RPBE predicts that Hf₅TaGe₄ (space group P4/m, #83) (slab: large) has a H adsorption energy (RPBE) of -1.17 eV.

r2SCAN+rVV10 predicts that chalcopyrite NaPN₂ (space group I4̄2d, #122) has an atomic volume of 11 Å³ per atom. Experimentally, it has a volume of 10.78 Å³/atom (diffraction).